Relaxed structures from a DFT study of Re on Hf's site in HfSiO4 (I41/amd)

They can include metastable forms and reference structures, such as a clean host or a free molecule. Learned potentials proposed many of the starting structures, and made any amorphous part.

A periodic cell (Hf41O168ReSi42, charge -1, atomic moments summing to 3.9 μB), relaxed in r2SCAN:
252
Lattice="-13.1625 0 5.9708 -6.5812 -13.1625 0 3.2906 3.2906 14.927" pbc="T T T"
O -4.509 -8.226 0.407
Si -3.293 -4.938 0.747
O -6.581 -10.302 1.084
O -6.58 -12.725 1.169
O -9.867 -12.735 1.822
O -3.284 -6.147 1.836
O -3.294 -3.717 1.823
Si -6.582 -11.481 2.217
Si -6.581 -4.973 2.218
Hf -3.289 -1.645 2.237
O -5.362 -1.646 2.651
O -1.216 -1.642 2.65
O -7.897 -8.228 2.859
O -5.27 -8.227 2.86
O -11.95 -11.527 3.321
O -7.796 -11.48 3.308
O -7.795 -4.973 3.308
O -5.367 -4.973 3.308
Hf -9.873 -11.511 3.729
Hf -9.873 -4.943 3.73
Hf -3.29 -4.941 3.728
Si -6.58 -1.651 3.729
Si -6.584 -8.227 3.781
O -9.869 -2.865 4.143
O -3.29 -2.861 4.143
O -3.287 -0.428 4.142
O -9.936 -9.455 4.176
O -9.936 -6.998 4.176
O -3.231 -6.997 4.176
O -13.167 -9.445 4.815
O -13.167 -7.009 4.816
O -6.58 -2.87 4.803
O -6.583 -0.434 4.81
O 0 -0.42 4.804
O -6.583 -9.444 4.873
O -6.583 -7.009 4.872
Hf -13.164 -11.518 5.223
Hf -6.582 -11.503 5.225
Si -9.897 -8.226 5.238
Hf -13.164 -4.934 5.226
Hf -6.583 -4.949 5.223
Si -9.87 -1.648 5.223
Si -3.289 -1.644 5.221
O -17.664 -11.524 5.627
O -15.236 -11.516 5.64
O -11.094 -11.527 5.641
O -8.657 -11.516 5.633
O -11.093 -4.923 5.645
O -8.659 -4.934 5.635
O -4.504 -4.932 5.634
O -2.067 -4.922 5.642
O -15.249 -8.226 6.297
O -11.105 -8.225 6.328
O -8.673 -8.225 6.312
O -4.497 -8.227 6.312
O -11.086 -1.647 6.302
O -8.654 -1.647 6.302
O -4.506 -1.645 6.3
O -2.072 -1.644 6.301
Si -16.456 -11.514 6.717
Si -9.873 -11.516 6.713
Hf -13.184 -8.225 6.723
Hf -6.585 -8.226 6.731
Si -9.873 -4.932 6.718
Si -3.288 -4.932 6.714
Hf -13.161 -1.629 6.714
Hf -6.581 -1.648 6.71
O -13.165 -10.302 7.131
O -6.583 -10.305 7.148
O -13.165 -6.146 7.134
O -6.589 -6.148 7.142
O -13.164 -3.712 7.131
O -6.588 -3.716 7.125
O -6.584 0.427 7.13
O 0.002 0.426 7.13
O -16.448 -10.305 7.806
O -9.871 -10.302 7.797
O -3.29 -6.151 7.791
O -9.872 -6.147 7.8
O -9.868 -3.716 7.799
O -3.292 -3.714 7.791
O -9.875 0.428 7.794
O -3.288 0.43 7.79
Si -13.165 -11.518 8.209
Hf -16.47 -8.226 8.239
Hf -9.879 -8.224 8.21
Hf -3.288 -8.229 8.21
Si -13.162 -4.928 8.211
Si -6.587 -4.928 8.21
Hf -9.871 -1.642 8.208
Hf -3.288 -1.642 8.208
Si 0 1.638 8.214
O -14.375 -8.226 8.621
O -11.947 -8.225 8.634
O -7.803 -8.222 8.627
O -5.366 -8.226 8.627
O -11.944 -1.642 8.621
O -7.797 -1.648 8.62
O -5.367 -1.646 8.618
O -1.211 -1.647 8.618
O -18.531 -11.48 9.279
O -14.378 -11.52 9.291
O -11.947 -11.515 9.287
O -14.375 -4.926 9.293
O -11.944 -4.931 9.29
O -7.799 -4.926 9.294
O -5.367 -4.927 9.276
O -1.217 1.635 9.292
O 1.217 1.638 9.293
Hf -16.454 -11.511 9.7
Hf -9.872 -11.514 9.698
Si -13.166 -8.225 9.707
Si -6.584 -8.226 9.704
Hf -9.868 -4.933 9.707
Hf -3.287 -4.935 9.688
Si -13.161 -1.638 9.699
Si -6.582 -1.644 9.7
Si 0.004 -1.646 9.701
O -16.395 -9.455 10.146
O -9.87 -9.44 10.116
O -9.869 -7.006 10.119
O -3.289 -7.022 10.107
O -9.869 -2.859 10.116
O -3.288 -2.849 10.106
O -9.871 -0.427 10.113
O -3.291 -0.42 10.093
O -13.165 -9.442 10.787
O -6.593 -9.448 10.776
O -13.164 -7.008 10.786
O -6.582 -7.011 10.785
O -13.159 -2.854 10.78
O -6.582 -2.858 10.784
O -6.59 -0.425 10.775
O 0.012 -0.427 10.775
Si -16.437 -8.226 11.208
Si -9.868 -8.224 11.196
Si -3.289 -8.244 11.183
Hf -13.158 -4.932 11.193
Hf -6.566 -4.934 11.196
Si -9.868 -1.642 11.195
Si -3.29 -1.628 11.183
Hf -6.583 1.644 11.195
Hf 0.001 1.643 11.197
O -4.506 -4.936 11.547
O -2.07 -4.937 11.544
O -17.669 -11.523 11.604
O -15.233 -11.53 11.611
O -11.08 -4.935 11.608
O -8.646 -4.936 11.616
O -4.507 1.646 11.606
O -2.075 1.645 11.606
O 2.076 1.647 11.606
O -4.518 -8.287 12.243
O -4.518 -1.587 12.244
O -2.061 -1.586 12.244
O -15.227 -8.226 12.297
O -11.084 -8.226 12.275
O -8.652 -8.223 12.276
O -11.085 -1.643 12.273
O -8.652 -1.647 12.275
Si -3.287 -4.936 12.637
Hf -13.157 -8.226 12.694
Hf -6.574 -8.226 12.69
Si -9.864 -4.937 12.69
Hf -13.159 -1.642 12.683
Hf -6.574 -1.646 12.688
Hf -0.005 -1.647 12.688
Si -9.872 1.639 12.684
Si -3.291 1.645 12.687
O -13.158 -10.301 13.103
O -6.587 -10.302 13.099
O -13.148 -6.15 13.096
O -6.544 -6.15 13.112
O -13.146 -3.717 13.094
O -6.545 -3.722 13.111
O -6.585 0.429 13.098
O 0.007 0.43 13.099
O -3.288 -6.249 13.559
O -3.288 -3.624 13.56
O -16.454 -10.308 13.762
O -9.871 -10.299 13.764
O -9.869 -6.154 13.769
O -9.869 -3.72 13.769
O -9.873 0.424 13.767
O -3.29 0.435 13.771
Hf -9.867 -8.229 14.182
Hf -3.29 -8.212 14.15
Si -13.147 -4.933 14.175
Si -6.546 -4.936 14.202
Hf -3.29 -1.661 14.151
Hf -9.868 -1.65 14.182
Si -6.58 1.643 14.18
Si 0.001 1.645 14.179
O -14.372 -8.226 14.599
O -11.941 -8.224 14.594
O -7.797 -8.224 14.596
O -5.368 -8.232 14.584
O -11.942 -1.649 14.59
O -7.798 -1.65 14.596
O -5.369 -1.641 14.584
O -1.211 -1.64 14.584
O -14.37 -4.934 15.239
O -11.936 -4.936 15.26
O -7.791 -4.937 15.252
O -5.368 -4.936 15.335
O -7.797 1.641 15.259
O -5.364 1.64 15.259
O -1.215 1.644 15.259
O 1.216 1.646 15.26
Si -13.155 -8.228 15.676
Si -6.577 -8.224 15.673
Hf -9.858 -4.939 15.68
Re -3.292 -4.936 15.673
Si -6.578 -1.65 15.673
Hf -9.871 1.64 15.67
Hf -3.289 1.628 15.671
O -3.291 -2.861 16.012
O -16.451 -9.454 16.065
O -9.872 -9.45 16.086
O -9.872 -7.015 16.088
O -9.872 -2.864 16.088
O -9.873 -0.433 16.087
O -3.289 -0.438 16.095
O -13.147 -9.45 16.747
O -6.578 -0.429 16.75
O -13.156 -7.013 16.757
O -6.589 -7.016 16.763
O -13.159 -2.861 16.753
O -6.588 -2.858 16.763
Si -9.873 -8.234 17.166
Hf -13.171 -4.937 17.163
Hf -6.57 -4.937 17.198
Si -9.874 -1.648 17.168
Hf -6.579 1.643 17.165
O -11.099 -4.937 17.589
O -8.668 -4.937 17.578
O -8.654 1.642 17.578
O -4.505 1.64 17.576
O -15.223 -8.288 18.215
O -11.09 -8.228 18.247
O -11.091 -1.65 18.247
O -8.659 -1.642 18.248
Hf -13.167 -8.228 18.661
Si -9.879 -4.937 18.663
Si -9.871 1.644 18.658
O -13.201 -6.151 19.083
O -13.201 -3.723 19.081
O -6.575 2.857 19.069
O -9.874 0.427 19.736
O -9.87 2.855 19.742
Si -13.201 -4.936 20.172
O -11.945 -1.648 20.568

A periodic cell (Hf41O168ReSi42, charge -3), relaxed in r2SCAN with forces of up to 0.11 eV/Å left:
252
Lattice="-13.1625 0 5.9708 -6.5812 -13.1625 0 3.2906 3.2906 14.927" pbc="T T T"
O -4.44 -8.225 0.379
Si -3.282 -4.93 0.756
O -6.587 -10.309 1.09
O -6.581 -12.765 1.23
O -9.873 -12.744 1.829
O -3.271 -6.132 1.849
O -3.288 -3.711 1.835
Si -6.584 -11.457 2.216
Si -6.579 -4.997 2.224
Hf -3.29 -1.646 2.251
O -1.219 -1.662 2.667
O -5.359 -1.631 2.668
O -7.92 -8.226 2.871
O -5.25 -8.224 2.87
O -11.955 -11.536 3.323
O -7.796 -11.483 3.323
O -7.793 -4.972 3.328
O -5.367 -4.971 3.334
Hf -9.872 -11.503 3.729
Si -6.585 -8.225 3.732
Hf -9.869 -4.955 3.733
Hf -3.295 -4.95 3.745
Si -6.58 -1.651 3.739
O -9.94 -9.467 4.185
O -9.94 -6.988 4.187
O -3.229 -6.986 4.192
O -9.869 -2.873 4.153
O -3.293 -2.863 4.158
O -3.283 -0.428 4.155
O -13.142 -9.45 4.809
O -13.139 -7.012 4.814
O -6.579 -2.868 4.815
O -6.583 -0.437 4.823
O -0.002 -0.425 4.811
O -6.582 -9.437 4.858
O -6.583 -7.014 4.862
Hf -13.163 -11.516 5.224
Hf -6.584 -11.493 5.213
Si -9.895 -8.228 5.228
Hf -6.578 -4.96 5.225
Hf -13.161 -4.947 5.23
Si -9.868 -1.657 5.23
Si -3.288 -1.645 5.233
O -17.645 -11.554 5.627
O -15.222 -11.521 5.65
O -11.095 -11.533 5.645
O -8.656 -11.515 5.64
O -11.091 -4.92 5.654
O -8.652 -4.933 5.651
O -4.503 -4.931 5.66
O -2.068 -4.917 5.668
O -15.192 -8.227 6.258
O -11.096 -8.227 6.334
O -8.673 -8.226 6.309
O -4.497 -8.225 6.314
O -11.082 -1.658 6.314
O -8.652 -1.654 6.31
O -4.507 -1.646 6.31
O -2.07 -1.647 6.311
Si -16.447 -11.523 6.72
Si -9.874 -11.518 6.714
Hf -13.18 -8.227 6.73
Hf -6.585 -8.225 6.707
Si -9.871 -4.932 6.725
Si -3.289 -4.931 6.748
Hf -6.579 -1.651 6.719
Hf -13.163 -1.642 6.729
O -13.156 -10.306 7.132
O -6.587 -10.302 7.144
O -13.156 -6.149 7.144
O -13.162 -3.718 7.144
O -6.576 -3.716 7.144
O -6.583 0.422 7.141
O 0.003 0.427 7.135
O -6.577 -6.15 7.153
O -16.437 -10.321 7.812
O -9.873 -10.303 7.798
O -3.29 -6.153 7.82
O -9.872 -6.147 7.806
O -9.865 -3.718 7.809
O -3.293 -3.709 7.822
O -9.87 0.418 7.798
O -3.29 0.429 7.787
Si -13.165 -11.519 8.213
Hf -16.533 -8.225 8.193
Hf -9.884 -8.224 8.206
Hf -3.294 -8.225 8.217
Si -13.16 -4.932 8.222
Si -6.574 -4.931 8.225
Hf -9.873 -1.643 8.218
Hf -3.289 -1.646 8.228
Si -0.001 1.642 8.213
O -14.386 -8.227 8.615
O -11.949 -8.225 8.648
O -7.81 -8.219 8.623
O -5.371 -8.235 8.628
O -11.94 -1.662 8.638
O -7.8 -1.654 8.623
O -5.37 -1.639 8.626
O -1.21 -1.636 8.626
O -18.533 -11.481 9.292
O -14.377 -11.517 9.293
O -11.948 -11.511 9.291
O -14.371 -4.924 9.31
O -11.941 -4.934 9.299
O -7.795 -4.93 9.297
O -5.36 -4.931 9.305
O -1.22 1.635 9.289
O 1.216 1.648 9.29
Hf -16.46 -11.5 9.7
Hf -9.874 -11.513 9.698
Si -13.186 -8.224 9.705
Si -6.592 -8.231 9.701
Hf -9.861 -4.933 9.716
Si -13.161 -1.644 9.71
Si -6.586 -1.64 9.707
Si 0.007 -1.64 9.707
Hf -3.286 -4.935 9.786
O -9.872 -9.438 10.117
O -9.872 -7.005 10.12
O -3.294 -7.042 10.144
O -9.866 -2.858 10.126
O -3.287 -2.827 10.145
O -9.871 -0.427 10.117
O -3.295 -0.407 10.075
O -16.394 -9.465 10.16
O -6.625 -9.459 10.765
O -13.177 -9.44 10.791
O -13.175 -7.007 10.791
O -6.576 -7.017 10.782
O -13.159 -2.857 10.795
O -6.576 -2.852 10.787
O -6.618 -0.412 10.766
O 0.041 -0.412 10.767
Si -3.292 -8.284 11.204
Si -16.439 -8.226 11.203
Si -9.871 -8.222 11.198
Hf -13.166 -4.933 11.207
Hf -6.539 -4.934 11.217
Si -9.866 -1.638 11.201
Si -3.289 -1.587 11.208
Hf -6.589 1.646 11.198
Hf -0.001 1.644 11.203
O -17.673 -11.529 11.61
O -15.235 -11.532 11.615
O -11.09 -4.933 11.612
O -8.655 -4.935 11.616
O -4.494 -4.931 11.611
O -2.085 -4.939 11.609
O -2.08 1.649 11.608
O 2.078 1.645 11.609
O -4.511 1.657 11.612
O -4.55 -8.409 12.215
O -4.546 -1.468 12.219
O -2.032 -1.46 12.218
O -15.23 -8.224 12.3
O -11.094 -8.22 12.269
O -8.657 -8.219 12.276
O -11.088 -1.638 12.274
O -8.653 -1.638 12.281
Hf -13.165 -8.222 12.696
Hf -6.565 -8.231 12.688
Si -9.872 -4.933 12.694
Hf -13.16 -1.639 12.692
Hf -6.56 -1.639 12.69
Hf -0.018 -1.642 12.692
Si -9.875 1.637 12.685
Si -3.294 1.667 12.693
Si -3.289 -4.936 12.801
O -13.16 -10.294 13.11
O -6.605 -10.308 13.103
O -6.576 -6.155 13.094
O -13.163 -6.147 13.11
O -13.159 -3.716 13.112
O -6.577 -3.715 13.096
O -6.599 0.442 13.098
O 0.024 0.436 13.104
O -3.291 -6.512 13.417
O -3.275 -3.361 13.422
O -16.454 -10.307 13.756
O -9.876 -10.271 13.759
O -9.893 -6.154 13.766
O -9.891 -3.711 13.764
O -9.878 0.424 13.77
O -3.291 0.482 13.801
Hf -3.293 -8.268 14.209
Hf -9.871 -8.218 14.184
Si -13.163 -4.932 14.195
Si -6.587 -4.936 14.185
Hf -9.868 -1.652 14.186
Hf -3.287 -1.605 14.214
Si -6.583 1.648 14.186
Si 0 1.645 14.189
O -5.393 -8.262 14.582
O -14.375 -8.232 14.603
O -11.947 -8.218 14.592
O -7.814 -8.224 14.605
O -11.945 -1.648 14.59
O -7.81 -1.642 14.605
O -5.389 -1.612 14.584
O -1.188 -1.609 14.588
Re -3.293 -4.937 15.045
O -7.852 -4.936 15.21
O -14.382 -4.935 15.268
O -11.949 -4.936 15.27
O -5.439 -4.939 15.306
O -7.8 1.644 15.263
O -5.367 1.643 15.264
O -1.216 1.648 15.27
O 1.214 1.643 15.271
Si -13.157 -8.232 15.68
Si -6.59 -8.233 15.677
Hf -9.868 -4.937 15.695
Si -6.586 -1.64 15.678
Hf -9.873 1.64 15.667
Hf -3.291 1.637 15.685
O -16.453 -9.465 16.043
O -3.289 -2.855 16.023
O -9.879 -9.448 16.09
O -9.884 -7.019 16.093
O -9.882 -2.857 16.089
O -9.878 -0.431 16.092
O -3.286 -0.401 16.16
O -13.123 -9.461 16.739
O -13.168 -7.019 16.759
O -6.603 -7.031 16.769
O -13.17 -2.853 16.755
O -6.6 -2.843 16.768
O -6.58 -0.42 16.756
Hf -6.51 -4.937 17.149
Si -9.88 -8.235 17.172
Hf -13.195 -4.936 17.185
Si -9.878 -1.647 17.174
Hf -6.577 1.642 17.175
O -11.092 -4.937 17.597
O -8.656 -4.938 17.564
O -8.654 1.633 17.584
O -4.507 1.65 17.59
O -15.198 -8.41 18.186
O -8.659 -1.64 18.25
O -11.093 -8.235 18.254
O -11.093 -1.652 18.252
Hf -13.183 -8.234 18.662
Si -9.857 -4.939 18.657
Si -9.871 1.622 18.665
O -13.172 -6.159 19.068
O -13.172 -3.717 19.066
O -6.565 2.845 19.075
O -9.874 0.401 19.736
O -9.87 2.808 19.773
Si -13.164 -4.937 20.154
O -11.93 -1.649 20.581

A periodic cell (Hf41O168ReSi42, charge -2, atomic moments summing to 1 μB), relaxed in r2SCAN:
252
Lattice="-13.1625 0 5.9708 -6.5812 -13.1625 0 3.2906 3.2906 14.927" pbc="T T T"
O -4.484 -8.226 0.337
Si -3.284 -4.933 0.755
O -6.584 -10.285 1.095
O -6.581 -12.74 1.205
O -9.875 -12.738 1.831
O -3.282 -6.142 1.84
O -3.287 -3.715 1.836
Si -6.583 -11.448 2.217
Si -6.579 -5.007 2.222
Hf -3.29 -1.646 2.25
O -1.217 -1.652 2.664
O -5.362 -1.639 2.664
O -7.916 -8.226 2.864
O -5.252 -8.225 2.864
O -11.95 -11.529 3.324
O -7.796 -11.481 3.317
O -7.793 -4.973 3.322
O -5.367 -4.972 3.325
Hf -9.868 -11.503 3.732
Si -6.584 -8.225 3.735
Hf -9.866 -4.954 3.736
Hf -3.297 -4.949 3.745
Si -6.581 -1.654 3.74
O -9.941 -9.461 4.181
O -9.941 -6.994 4.182
O -3.229 -6.99 4.185
O -9.869 -2.873 4.153
O -3.293 -2.863 4.154
O -3.285 -0.428 4.152
O -13.155 -9.449 4.812
O -13.153 -7.015 4.815
O -6.58 -2.872 4.815
O -6.583 -0.437 4.82
O -0.001 -0.42 4.813
O -6.583 -9.439 4.858
O -6.584 -7.013 4.861
Hf -13.163 -11.517 5.226
Hf -6.583 -11.489 5.217
Si -9.898 -8.228 5.233
Hf -6.577 -4.963 5.226
Hf -13.162 -4.949 5.232
Si -9.87 -1.655 5.23
Si -3.289 -1.645 5.231
O -17.652 -11.55 5.63
O -15.228 -11.52 5.647
O -11.094 -11.531 5.646
O -8.657 -11.516 5.639
O -8.653 -4.933 5.647
O -11.091 -4.922 5.654
O -4.503 -4.93 5.656
O -2.07 -4.918 5.665
O -15.223 -8.226 6.285
O -11.102 -8.227 6.333
O -8.676 -8.225 6.312
O -4.495 -8.225 6.315
O -11.085 -1.653 6.312
O -8.654 -1.651 6.31
O -4.506 -1.646 6.31
O -2.072 -1.645 6.31
Si -16.449 -11.52 6.721
Si -9.873 -11.517 6.716
Hf -13.183 -8.228 6.731
Hf -6.585 -8.225 6.706
Si -9.87 -4.932 6.724
Si -3.29 -4.931 6.743
Hf -6.579 -1.652 6.721
Hf -13.163 -1.643 6.733
O -13.161 -10.306 7.134
O -6.586 -10.301 7.144
O -13.162 -6.15 7.143
O -13.164 -3.717 7.145
O -6.575 -3.717 7.142
O -6.583 0.423 7.139
O 0.001 0.428 7.135
O -6.577 -6.15 7.151
O -16.447 -10.31 7.805
O -9.874 -10.303 7.8
O -9.874 -6.146 7.806
O -3.289 -6.149 7.821
O -9.868 -3.717 7.807
O -3.292 -3.713 7.822
O -9.87 0.424 7.801
O -3.29 0.429 7.792
Si -13.166 -11.52 8.214
Hf -16.53 -8.225 8.216
Hf -9.881 -8.223 8.21
Hf -3.295 -8.225 8.218
Si -13.163 -4.934 8.222
Si -6.574 -4.932 8.223
Hf -9.871 -1.642 8.218
Hf -3.29 -1.645 8.223
Si -0.001 1.643 8.214
O -14.389 -8.226 8.618
O -11.952 -8.225 8.643
O -7.807 -8.222 8.625
O -5.369 -8.232 8.627
O -11.943 -1.653 8.634
O -7.799 -1.649 8.626
O -5.367 -1.64 8.628
O -1.212 -1.638 8.627
O -18.533 -11.48 9.288
O -14.38 -11.519 9.294
O -11.948 -11.513 9.292
O -14.376 -4.927 9.306
O -11.944 -4.933 9.299
O -7.794 -4.929 9.299
O -5.36 -4.93 9.306
O -1.219 1.638 9.292
O 1.216 1.645 9.292
Hf -16.461 -11.5 9.703
Hf -9.873 -11.512 9.699
Si -13.184 -8.223 9.705
Si -6.589 -8.23 9.701
Hf -9.865 -4.933 9.712
Si -13.161 -1.639 9.711
Si -6.583 -1.64 9.707
Si 0.004 -1.641 9.707
Hf -3.289 -4.936 9.765
O -9.876 -9.438 10.12
O -9.874 -7.003 10.123
O -3.292 -7.031 10.143
O -9.869 -2.858 10.124
O -3.288 -2.839 10.143
O -9.873 -0.425 10.118
O -3.293 -0.411 10.088
O -16.393 -9.459 10.154
O -6.61 -9.453 10.773
O -13.173 -9.439 10.79
O -13.173 -7.007 10.791
O -6.578 -7.015 10.782
O -13.16 -2.856 10.793
O -6.576 -2.854 10.787
O -6.604 -0.416 10.774
O 0.026 -0.417 10.776
Hf -13.169 -11.513 11.199
Si -3.292 -8.271 11.202
Si -16.438 -8.225 11.205
Si -9.873 -8.221 11.199
Hf -13.168 -4.933 11.207
Hf -6.556 -4.936 11.207
Si -9.868 -1.638 11.201
Si -3.289 -1.6 11.205
Hf -0.001 1.646 11.2
O -17.671 -11.526 11.61
O -15.234 -11.531 11.616
O -11.09 -4.931 11.614
O -8.655 -4.933 11.614
O -4.5 -4.933 11.625
O -2.078 -4.937 11.623
O 2.076 1.64 11.612
O -4.51 1.657 11.613
O -2.078 1.652 11.611
O -4.533 -8.358 12.24
O -4.53 -1.515 12.242
O -2.048 -1.512 12.242
O -15.231 -8.224 12.302
O -11.092 -8.219 12.275
O -8.656 -8.222 12.277
O -11.088 -1.641 12.276
O -8.654 -1.638 12.28
Hf -13.167 -8.221 12.697
Hf -6.57 -8.23 12.687
Si -9.871 -4.932 12.693
Hf -13.162 -1.638 12.693
Hf -6.567 -1.639 12.691
Hf -0.011 -1.642 12.693
Si -9.874 1.64 12.687
Si -3.293 1.671 12.692
Si -3.289 -4.935 12.765
O -13.159 -10.295 13.111
O -6.598 -10.305 13.104
O -6.583 -6.154 13.092
O -13.162 -6.147 13.113
O -13.159 -3.715 13.114
O -6.584 -3.716 13.094
O -6.593 0.439 13.1
O 0.016 0.435 13.104
O -3.291 -6.438 13.513
O -3.284 -3.433 13.515
O -16.454 -10.307 13.762
O -9.874 -10.273 13.766
O -9.88 -6.15 13.769
O -9.879 -3.713 13.768
O -9.875 0.426 13.772
O -3.29 0.479 13.795
Hf -3.292 -8.287 14.207
Hf -9.871 -8.216 14.185
Si -13.161 -4.931 14.195
Si -6.589 -4.936 14.178
Hf -9.869 -1.649 14.186
Hf -3.288 -1.586 14.211
Si -6.581 1.648 14.186
Si 0 1.646 14.187
O -5.385 -8.257 14.586
O -14.376 -8.231 14.605
O -11.945 -8.221 14.597
O -7.809 -8.224 14.602
O -11.945 -1.646 14.595
O -7.806 -1.645 14.603
O -5.382 -1.616 14.588
O -1.196 -1.614 14.59
Re -3.293 -4.937 15.058
O -7.819 -4.937 15.238
O -14.38 -4.933 15.273
O -11.944 -4.935 15.271
O -5.393 -4.937 15.264
O -7.798 1.642 15.264
O -5.365 1.641 15.265
O -1.216 1.647 15.268
O 1.215 1.644 15.269
Si -13.159 -8.231 15.68
Si -6.587 -8.23 15.677
Hf -9.859 -4.937 15.691
Si -6.584 -1.644 15.678
Hf -9.874 1.642 15.67
Hf -3.29 1.64 15.689
O -3.289 -2.879 16.026
O -16.452 -9.461 16.057
O -9.875 -9.448 16.094
O -9.879 -7.016 16.094
O -9.877 -2.86 16.091
O -9.874 -0.432 16.093
O -3.287 -0.425 16.134
O -13.136 -9.457 16.747
O -13.166 -7.017 16.759
O -6.592 -7.02 16.762
O -13.167 -2.856 16.756
O -6.59 -2.855 16.762
O -6.582 -0.427 16.759
Si -9.876 -8.232 17.173
Hf -13.179 -4.937 17.179
Hf -6.51 -4.937 17.172
Si -9.874 -1.648 17.174
Hf -6.579 1.639 17.174
O -11.089 -4.938 17.589
O -8.652 -4.938 17.57
O -8.655 1.631 17.586
O -4.506 1.644 17.588
O -15.214 -8.359 18.212
O -11.092 -8.235 18.252
O -11.091 -1.65 18.251
O -8.656 -1.645 18.251
Hf -13.177 -8.234 18.663
Si -9.859 -4.941 18.658
Si -9.872 1.618 18.664
O -13.162 -6.157 19.067
O -13.163 -3.718 19.065
O -6.569 2.847 19.074
O -9.874 0.402 19.741
O -9.871 2.811 19.766
Si -13.159 -4.937 20.149
O -11.936 -1.648 20.577
